Computed values

MoIrGe2 [P21] was studied in r2SCAN meta-GGA, where its minimum distance from Mo to its nearest neighbors equals 2.498 Å and its maximum first-shell Mo–neighbour separation r_max equals 3.099 Å.

Within DFT (PBE), Sr2In2GaPb [P3m1] is found to have a formation energy from the elements of -0.41 eV/atom.

In7NP3As3 [Imm2] was studied in SevenNet-l3i5+D3(BJ) (machine-learned potential), where its lowest optical-branch frequency at the BZ center (negative for an imaginary mode) equals 36.33 cm-1.

BeCdSi2P4 [I-4] (at 4 GPa) was studied in DFT (PBE), where its electron band mass equals 0.79 m0.

YScN2 [P-3m1] was studied in DFT (PBE) (remark: doubtful: it includes the strain energy of another functional's geometry), where its formation energy from the elements equals -1.79 eV/atom.

Within DFT (PBEsol), Sc2B3N5 [C2] (on the lattice of Al2B3N5) is found to have a mean distance to the closest neighbouring atom of 1.619 Å and an average distance from the Sc site to its 4 nearest neighbors of 1.991 Å.

Experiment gives unstrained FeWO4 (P2/c) a volume of 11.13 Å³/atom (diffraction). wolframite-type FeWO4 (uniaxial strain ∥ [001]: -0.8%) was studied in DFT (PBE), where its volume per atom equals 11.2 Å3/atom.

NiSi2 [Fm-3m] (-2.4% biaxial strain in the (110) plane) was studied in PET-OMAD-S (machine-learned potential), where its E_strain equals 11.00 meV per atom and its avg. in-plane stress (+ = tension) equals -5.746 GPa.

In the lab, SiO2 (P42/mnm) shows an optical gap of 8.75 eV (single crystal, 290 K, optical absorption threshold). Within DFT (PBEsol), SiO2 [P6522] is found to have a calculated direct gap Eg,dir of 5.874 eV.

InAgO [P-42m] was studied in DFT (PBE), where its formation energy from the elements equals -0.24 eV/atom.

Hg5SSe2Te2 [Imm2] was studied in PBE0 (remark: doubtful: the k-points may have missed a band edge, or a crossing of bands), where its calculated band-gap energy equals 0.29 eV.

Measurements on unstrained LaAlO3 (amorphous) find a band gap of 5.6 eV. Within PBE0@PBE, cubic LaAlO3 (+1.5% [110]/[001] shear strain) is found to have a calculated band-gap energy of 5.77 eV.